RhSnF6 [P-1] by r2SCAN meta-GGA → avg. Bader vol. (Rh) 15.1 Å^3, avg. Bader vol. (Sn) 9.4 Å^3, avg. Bader vol. (F) 14.3 Å^3
La2FeSn4 [Amm2] by r2SCAN meta-GGA → shear elastic modulus 35.0 GPa, Young's modulus 87.7 GPa, Poisson's ratio ν 0.25, volumetric mass density 7.08 g/cm³, bulk modulus −V(∂P/∂V) 58.8 GPa, Ranganathan–Ostoja-Starzewski anisotropy index 0.21
MgSc₆Te₈ [Fm-3m] by r²SCAN+rVV10 → density of states at the Fermi level 0.41 per eV per atom
Sc4GeBiTe2 [P2/m] by r²SCAN+rVV10 → 11 component of the elastic stiffness tensor in Voigt notation 123 GPa, 12 component of the elastic stiffness tensor in Voigt notation 36.6 GPa, 13 component of the elastic stiffness tensor in Voigt notation 47.5 GPa, 22 component of the elastic stiffness tensor in Voigt notation 128 GPa, 23 component of the elastic stiffness tensor in Voigt notation 49.8 GPa, 33 component of the elastic stiffness tensor in Voigt notation 116 GPa
NiZrS₂ [Pnma] by r2SCAN meta-GGA → 44 component of the elastic stiffness tensor in Voigt notation 43.9 GPa, 55 component of the elastic stiffness tensor in Voigt notation 71.6 GPa, 66 component of the elastic stiffness tensor in Voigt notation 52.5 GPa
LaIr₂P₂ [I4/mmm] by r2SCAN meta-GGA → dNN(Ir–P) 2.38 angstrom, dNN(La–P) 3.18 angstrom
C24H40FeN2O4 [P-1] by r²SCAN+rVV10 → dNN(N–H) 1.04 angstrom, dNN(H–C) 1.08 angstrom, dNN(C–O) 1.26 angstrom, nearest-neighbour C–C distance 1.42 angstrom, dNN(Fe–C) 2.02 angstrom
AgBiMo₂O₈ [I-4] by r²SCAN shifted to the HSE06 gap + spin-orbit coupling → photon energy at which the direct absorption coefficient reaches 1 μm⁻¹ 3.10 eV, calculated absorption threshold measured from the band-gap energy 0.10 eV, photon energy at which the direct absorption coefficient reaches 10 μm⁻¹ 4.02 eV, α_dir(589 nm) 0.00 per μm, limiting efficiency of a 0.5-micrometre-thick solar cell based on the direct absorption spectrum 3.3 %
SrZr₄Te₈ [C2/m] by r²SCAN+rVV10 → avg. Bader vol. (Sr) 20.8 Å^3, avg. Bader vol. (Zr) 15.4 Å^3, avg. Bader vol. (Te) 44.7 Å^3
Y₅Ni₂Se₂ [Cmce] by r2SCAN meta-GGA → optical absorption per unit volume of a small spherical particle in water between 400 and 700 nm 19 μm²/μm³, optical absorption per unit volume of a small spherical particle in water between 700 and 1350 nm 7.2 μm²/μm³
Ba6Ge2O [P21/c] by r2SCAN meta-GGA → calculated minimum direct energy gap 0.19 eV
Sc₄IrPt₅ [C2/m] by r2SCAN meta-GGA → density of states at the Fermi level with spin-orbit coupling 0.34 per eV per atom, cohesive energy Ec including the spin-orbit interaction 5.92 eV atom⁻¹
BiMgAuTe₃ [P2₁/m] by r²SCAN+rVV10 → 6s-projected electron count per Bi site in the occupied bands 2.0, occupied Bi 6s band centre relative to EF -11.67 eV, 6p-projected electron count per Bi site in the occupied bands 2.6, 5d-projected electron count per Au site in the occupied bands 9.7, occupied Au 5d band centre relative to EF -4.75 eV, 5s-projected electron count per Te site in the occupied bands 1.9
SnN7H16Se3 [P-1] by r²SCAN+rVV10 → V/N 11 Å³/atom [experimental value: volume = 11.04 Å³/atom (293 K, diffraction)]
IrAsO₄ [I4₁md] by r2SCAN meta-GGA → bandwidth of hyperbolic dispersion 0.06 eV, average interband ε₂ between 800 and 2500 nm 3.3
Ba₈Bi₆O₂₁ [P-1] by HSE06 hybrid DFT → calculated band-gap energy 0.0 eV
FrEuI₃ [Cmcm] by r²SCAN+rVV10 → hole effective mass along the a axis 25 m_e, effective hole mass along the crystallographic c axis 30 m_e
C₁₀H₈AuCl₂N₃O₃ [C2/c] by r²SCAN+rVV10 → E_f -0.1 eV atom⁻¹
3R-molybdenum(IV) selenide by GW (G0W0@r²SCAN) → calculated minimum direct energy gap 1.81 eV, quasiparticle renormalization factor Z at the VBM 0.74, CBM quasiparticle weight Z 0.75, calculated electronic band gap Eg with SOC included 1.25 eV, calculated smallest same-k valence-to-conduction gap with SOC 1.70 eV [experimental value: MoSe2 (3-layer polytype, R3m): optical gap = 1.51 eV (nanostructure, 2 layers, photoluminescence); MoSe2 (P63/mmc): smallest direct gap = 1.47 eV (single crystal, optical absorption)]
Sr₂PtGa₃Al₄ [P-4m2] by r2SCAN meta-GGA → density of states at the Fermi level with spin-orbit coupling 0.31 per eV per atom
CoSeO₃·H₂O [P2₁/c] by r²SCAN+U+rVV10 → shear elastic modulus 23.8 GPa, Young's modulus 58.3 GPa, Poisson's ratio ν 0.23, volumetric mass density 3.93 g/cm³, bulk modulus −V(∂P/∂V) 28.2 GPa, Ranganathan–Ostoja-Starzewski anisotropy index 1.8
C₅H₃CuN₅O₂ [C2/c] by r²SCAN+rVV10 → dE_g/dP -14.4 meV/GPa, calculated band gap volume deformation potential 0.18 eV, calculated volume deformation potential of the minimum direct band gap 0.18 eV, d ln μ/d ln V of the magnetic moment μ 0.05, bulk modulus −V(∂P/∂V) 12.6 GPa
NdPtSn [P-62m] by r2SCAN meta-GGA → 5d-projected electron count per Nd site in the occupied bands 2.2, occupied Nd 5d band centre relative to EF -2.85 eV, 5d-projected electron count per Pt site in the occupied bands 9.0, occupied Pt 5d band centre relative to EF -3.67 eV, 5s-projected electron count per Sn site in the occupied bands 1.4, occupied Sn 5s band centre relative to EF -7.96 eV
Sc6Rh2Ga [Immm] by r2SCAN meta-GGA → 4p-projected electron count per Ga site in the occupied bands 2.9, occupied Ga 4p band centre relative to EF -2.01 eV